compound  symmetry  system  method  remark  result  observed
rock-salt ZnO  Fm3̄m  -1.5% [111] uniaxial strain  DFT-HSE06  -  calculated smallest direct gap 3.876 eV; energy relative to the unstrained cell 1.724 meV/atom; uniaxial stress, positive in tension -3.774 GPa  unstrained ZnO (P63mc): band gap 3.4 eV (0 K)
B1 Ga3 In1 P5  R3m  biaxially strained by -1.5% in the (112̄0) plane  GW (G₀W₀@r2SCAN)  -  calculated smallest direct gap 0.819 eV  -
Ag1 Br1 Ga2 S3  Cm  at the lattice parameters of AgGa₂S₃I  DFT-HSE06  -  calculated smallest direct gap 2.443 eV  -
O2 Pb1  Pnma  biaxially strained by -1.5% in the (010) plane  DFT-HSE06  doubtful  calculated smallest direct gap 0.537 eV  -
Al2 Ga1 N3  Amm2  at the lattice parameters of InAl₂N₃  mBJ  -  calculated smallest direct gap 2.681 eV  Al2 Ga1 N3 (alloy, P63mc): band gap 4.87 eV (film, optical transmittance and reflectance)
C1 Ga2 S1  P4̄m2  -  DFT-HSE06  -  calculated smallest direct gap 2.575 eV; hole mass (harmonic mean over directions) 0.336 m_e  -
Al1 Ga2 O6 Sc1  C2/m  at the lattice parameters of Lu₂ScAlO₆  CAM-B3LYP  -  calculated smallest direct gap 5.645 eV  -
Fe2 N3 Na1 Sr2  Cc  -  DFT-HSE06  -  calculated smallest direct gap 1.763 eV; largest spin moment on one atom 3.075 μB  -